β-magnesium pyrovanadate (+1.6% uniaxial strain along [100], other dimensions held) was studied in HSE06, where its calculated smallest direct gap equals 4.331 eV. ordered Sc0.5Al0.5N [P4/mmm] (at 4.5 GPa) was studied in sX-LDA, where its calculated smallest direct gap equals 1.539 eV. GaSc2N3 [Cmcm] was studied in HSE06, where its calculated smallest direct gap equals 1.887 eV. AgAlS2 [P3m1] (-2.4% biaxial strain in the (11-20) plane) was studied in HSE06, where its calculated smallest direct gap equals 3.119 eV, its energy relative to the unstrained cell equals 11.59 meV/atom and its mean in-plane stress, positive in tension equals -4.233 GPa. When AgAlS2 (I-42d) is measured, the band gap is 3.19 eV (the energy of the direct band-edge exciton, at 300 K, by thermoreflectance spectroscopy, on a single crystal). moganite (silicon(IV) oxide) (+1.5% biaxial strain in the (100) plane) was studied in HSE12s (remark: doubtful), where its calculated smallest direct gap equals 8.221 eV, its energy relative to the unstrained cell equals 0.848 meV/atom and its mean in-plane stress, positive in tension equals 0.821 GPa. Experiment gives unstrained SiO2 (P42/mnm) an optical gap of 8.75 eV (single crystal, 290 K, optical absorption threshold). AlInCu2S4 [I-42m] (-3% uniaxial strain along [001]) was studied in LDA, where its calculated smallest direct gap equals 0.363 eV. Within PBEsol, ZrSi2C3 [Imm2] (+3% uniaxial strain along [010], other dimensions held) is found to have a calculated smallest direct gap of 0.334 eV. strontium monotelluride [P6_3/mmc] (-2.4% uniaxial strain along [11-20]) was studied in evGW0@r2SCAN, where its calculated smallest direct gap equals 3.421 eV. In experiments on unstrained SrTe (Fm-3m), the smallest direct gap is 3.6 eV (optical spectroscopy).